DFT results

[hybrid DFT (HSE06)] Ga₄PAs₂Sb (space group P4̄2m, no. 111): computed energy band gap = 0.92 eV
[DFT (r2SCAN)] GaAl₃P₂As₂ (space group Pmm2, no. 25), 4.5 GPa: computed energy band gap = 1.69 eV
[BEEF-vdW] NaO (space group P-62m): computed energy band gap = 1.91 eV
[AM05] Ca₂ZnTe₃ (calcium zinc telluride) (space group P6₃22, no. 182): computed energy band gap = 0.00 eV
[DSH] Lu₂ScBiO₆ (lutetium scandium bismuth oxide) (space group R3, no. 146): computed energy band gap = 4.83 eV
[hybrid DFT (HSE06)] Fe₅Pb intermetallic (space group P3̄m1, no. 164): computed energy band gap = 0.00 eV
[DFT-PBEsol] Y3Sc2GaN6 (space group Cmmm), on the lattice of Y3Sc2InN6: computed energy band gap = 0.17 eV
[HSE06+D3(BJ)] Ag₂BrI₃ (space group Pm, no. 6) (remark: doubtful: it relaxed to a cell whose proportions differ from the given one's by over 8%): computed energy band gap = 0.00 eV
[optPBE-vdW] W2S3Te (space group Pm): computed energy band gap = 0.98 eV
[DFT-PBEsol] SrGe2S3 (space group P-3m1): computed energy band gap = 0.80 eV
[MGGAC] InGa3N4 (space group Pm): computed energy band gap = 1.64 eV; vs experiment: In0.25Ga0.75N (alloy, wurtzite, P63mc): band gap = 2.71 eV (film, spectroscopic ellipsometry)
[r2SCAN+rVV10] Pt₃Se₄Te₂ (space group P3m1, no. 156), 1 GPa: computed energy band gap = 0.00 eV
[r2SCAN+SOC] Mg₂AgGaTe₄ (magnesium silver gallium telluride) (space group I4̄2m, no. 121): computed energy band gap = 1.53 eV
[HSE12s+SOC] In4BAs2PSb2 (space group Cm), -2.4% biaxial strain in the (001) plane, other dimensions held: computed energy band gap = 0.51 eV
[TASK] AgInAt₄ (space group I4̄, no. 82), -1.6% (001) biaxial strain: computed energy band gap = 2.28 eV
[DFT (r2SCAN)] RbKAu₄P₂ (rubidium potassium gold phosphide) (space group I4̄, no. 82): computed energy band gap = 1.07 eV
[hybrid DFT (HSE06)] Rb₂HOCl (space group P2₁/m, no. 11): computed energy band gap = 5.12 eV
[DFT (LDA)] RbKAuAs (rubidium potassium gold arsenide) (space group P2₁/m, no. 11), (010) plane strained biaxially by -2.25%, remaining dimensions unchanged: computed energy band gap = 0.82 eV
[HSE12] SrPd₂SiAs (space group I4mm, no. 107): computed energy band gap = 0.00 eV
[hybrid DFT (HSE06)] cubic trisodium antimonide, uniaxial [001] strain of -0.5%: computed energy band gap = 1.09 eV; vs experiment: Na3Sb (hexagonal, Na3As type, P63/mmc): band gap = 1.1 eV (n-type)
[DFT-PBEsol] MgRuIn intermetallic (space group Pmmm, no. 47): computed energy band gap = 0.00 eV
[DFT-PBEsol] ScTiFe3Re (space group R3m) (remark: not the ground state): computed energy band gap = 0.00 eV
[DFT (r2SCAN)] MgZn4Se4Te (space group Imm2): computed energy band gap = 1.72 eV
[GFN1-xTB (tight binding)] anti-CdI2-type dititanium monoxide (space group P3̄m1, no. 164), uniaxial [11̄00] strain of +1%: computed energy band gap = 0.00 eV
[hybrid DFT (HSE06)] AcLuTe3 (space group Cmcm): computed energy band gap = 0.77 eV
[DFT (r2SCAN)] La₃LuCu₄O₄ (lanthanum lutetium copper oxide) (space group I4mm, no. 107): computed energy band gap = 0.00 eV
[hybrid DFT (HSE06)] In₃P₂As (space group Imm2, no. 44): computed energy band gap = 1.00 eV
[hybrid DFT (HSE06)] BiCuSeO (space group P4/nmm), -0.75% biaxial strain in the (001) plane: computed energy band gap = 1.30 eV; vs experiment: unstrained BiCuSeO (tetragonal ZrCuSiAs type, P4/nmm): band gap = 0.8 eV (powder, 300 K, UV-Vis diffuse reflectance)
[DFT-PBEsol] Ca₃YPt₄Cd₂ intermetallic (space group C2, no. 5): computed energy band gap = 0.00 eV
[mTASK] InAl₃As₂Sb₂ (space group R3m, no. 160), +1.5% (0001) biaxial strain: computed energy band gap = 1.51 eV
[hybrid DFT (HSE06)] AuAg₄ intermetallic (space group Immm, no. 71): computed energy band gap = 0.00 eV
[SOGGA11] ZnHgSe2 (space group P3m1), on the lattice of CdHgSe2: computed energy band gap = 0.39 eV